Computed values

With SevenNet-0 (machine-learned potential), we obtain for tetragonal Pb<sub>3</sub>ZrTi<sub>2</sub>O<sub>9</sub> (P4mm) an enthalpy of formation of -2.4 eV/atom.
With LAK, we obtain for orthorhombic TiMo<sub>3</sub>Se<sub>8</sub> (Imm2) (remark: doubtful: it includes the strain energy of another functional's geometry) an enthalpy of formation of -0.7 eV/atom.
Calculations on orthorhombic Mn<sub>5</sub>NiSnGe (Amm2) with BLYP (remark: doubtful: it includes the strain energy of another functional's geometry) yield an enthalpy of formation of 0.2 eV/atom.
With DFT-PBEsol, we obtain for monoclinic TiPtNi<sub>2</sub>Si<sub>4</sub> (Pm) an enthalpy of formation of -0.5 eV/atom.
With PET-MAD-S 1.6 (machine-learned potential), we obtain for orthorhombic Cd<sub>2</sub>SnSe<sub>2</sub>Te (Imm2) an enthalpy of formation of -0.5 eV/atom.
With MACE-MPA-0 (machine-learned potential), we obtain for tetragonal LiLaTi<sub>2</sub>O<sub>6</sub> (I-42m) an enthalpy of formation of -3.2 eV/atom.
With DFT-r2SCAN, we obtain for orthorhombic C<sub>2</sub>Si<sub>3</sub> (Imm2) an enthalpy of formation of 0.3 eV/atom.
With DFT-PBE, we obtain for VPd15Ga2Al2 (P4/mmm) an enthalpy of formation of -0.5 eV/atom.
With DFT-r2SCAN, we obtain for AuIn3 (C2/m) (remark: doubtful: it includes the strain energy of another functional's geometry) an enthalpy of formation of -0.1 eV/atom.
With DFT-r2SCAN, we obtain for orthorhombic ordered Hf<sub>0.5</sub>Ti<sub>0.5</sub>Se<sub>2</sub> (Cmmm) an enthalpy of formation of -1.3 eV/atom.
With vdW-DF-cx, we obtain for FeNiP2S6 (C2) an enthalpy of formation of -0.4 eV/atom.
With DFT-PBE, we obtain for Mo2HfCN2 (I4/mmm) (remark: doubtful: it includes the strain energy of another functional's geometry) an enthalpy of formation of -0.4 eV/atom.
Calculations on Hf2Zr2TiSe10 (R-3m) with DFT-PBEsol yield an enthalpy of formation of -1.0 eV/atom.
With DFT (LDA), we obtain for orthorhombic Mn<sub>7</sub>FeNi<sub>8</sub> (Fmmm) (remark: doubtful: it includes the strain energy of another functional's geometry) an enthalpy of formation of 0.2 eV/atom.
With DFT-r2SCAN, we obtain for Pb5S2Se3 (R-3m) an enthalpy of formation of -0.7 eV/atom.
With DFT-r2SCAN, we obtain for hexagonal ordered Ta<sub>0.5</sub>Nb<sub>0.5</sub>N (P-6m2) (remark: doubtful: it includes the strain energy of another functional's geometry) an enthalpy of formation of -1.4 eV/atom.
Calculations on monoclinic SiGe<sub>2</sub>N<sub>4</sub> (P2<sub>1</sub>/m) with WC (remark: doubtful: it includes the strain energy of another functional's geometry) yield an enthalpy of formation of -0.5 eV/atom.
Calculations on trigonal ordered CdS<sub>0.5</sub>Se<sub>0.5</sub> (P3m1) with DFT-PBE yield an enthalpy of formation of -0.6 eV/atom.
Calculations on rhombohedral In<sub>2</sub>Ga<sub>2</sub>Sb<sub>3</sub>F<sub>3</sub> (R3) with DFT-PBE (remark: doubtful: it includes the strain energy of another functional's geometry) yield an enthalpy of formation of -0.9 eV/atom.
Calculations on CaTiO3 (Cmcm) with DFT-r2SCAN yield an enthalpy of formation of -3.5 eV/atom. As measured, CaTiO3 (Pnma) has a formation enthalpy of -1661 kJ/mol (298 K, Kubaschewski's thermochemical tables).
Calculations on hexagonal LiCdC<sub>12</sub> (P6/mmm) with DFT-PBE yield an enthalpy of formation of -0.1 eV/atom.
Calculations on Sn2Si3C2Ge3 (R3m) with DFT-PBEsol yield an enthalpy of formation of 0.5 eV/atom.
With PET-OMat-S (machine-learned potential), we obtain for tetragonal ScRe<sub>5</sub>Sn<sub>2</sub>C<sub>2</sub> (I4/mmm) an enthalpy of formation of 0.3 eV/atom.
With SCAN, we obtain for monoclinic TiPtTe<sub>4</sub> (P2/m) (remark: doubtful: it includes the strain energy of another functional's geometry) an enthalpy of formation of -0.5 eV/atom.
Calculations on orthorhombic Zn<sub>5</sub>SSe<sub>3</sub>Te (Imm2) with DFT (LDA) (remark: doubtful: it includes the strain energy of another functional's geometry) yield an enthalpy of formation of -0.6 eV/atom.
With DFT-PBEsol, we obtain for In7P5As2 (C2) (C2 order with 52% unlike pairs) an enthalpy of formation of -0.2 eV/atom.
Calculations on TiW3O8 (P2/m) with DFT-PBEsol yield an enthalpy of formation of -2.2 eV/atom.
Calculations on orthorhombic InYB<sub>2</sub>N<sub>4</sub> (Pmm2) with PET-OMAD-S (machine-learned potential) yield an enthalpy of formation of -0.4 eV/atom.
Calculations on WReSSe3 (P3m1) with SevenNet-0 (machine-learned potential) (remark: doubtful: it includes the strain energy of another functional's geometry) yield an enthalpy of formation of -0.4 eV/atom.
With DFT-r2SCAN, we obtain for monoclinic TiTaNbN<sub>3</sub> (C2/m) an enthalpy of formation of -1.4 eV/atom.
With DFT-PBEsol, we obtain for orthorhombic Mg<sub>2</sub>ZrSiO<sub>6</sub> (Pmm2) an enthalpy of formation of -2.7 eV/atom.
Calculations on rhombohedral Pb<sub>2</sub>Sn<sub>2</sub>S<sub>3</sub>Se (R3m) with DFT-PBE yield an enthalpy of formation of -0.5 eV/atom.